{"compound": "Li2CdSiO4", "space_group": "Pmn21", "method": "r²SCAN", "atomic volume [Å³/atom]": 10.9, "expt.": "Li2CdSiO4 (Pnma): volume = 11.11 Å³/atom (diffraction)"}
{"compound": "Ge(SeO3)2", "space_group": "Pa-3", "method": "r2SCAN+rVV10", "atomic volume [Å³/atom]": 12.9}
{"compound": "IrBaO₅", "space_group": "P-1", "method": "r2SCAN+rVV10", "atomic volume [Å³/atom]": 13.5}
{"compound": "Co₉Ge", "space_group": "P2₁/m", "method": "r²SCAN", "atomic volume [Å³/atom]": 11.0}
{"compound": "Ta₆Hf₂N₉", "space_group": "P-6m2", "method": "r²SCAN", "atomic volume [Å³/atom]": 12.2}
{"compound": "GdHO", "space_group": "P4/nmm", "method": "r²SCAN", "atomic volume [Å³/atom]": 13.8}
{"compound": "Gd4IrTe3", "space_group": "R-3m", "method": "r2SCAN+rVV10", "atomic volume [Å³/atom]": 28.5}
{"compound": "LiAlP4", "space_group": "P41", "method": "r²SCAN", "atomic volume [Å³/atom]": 20.4}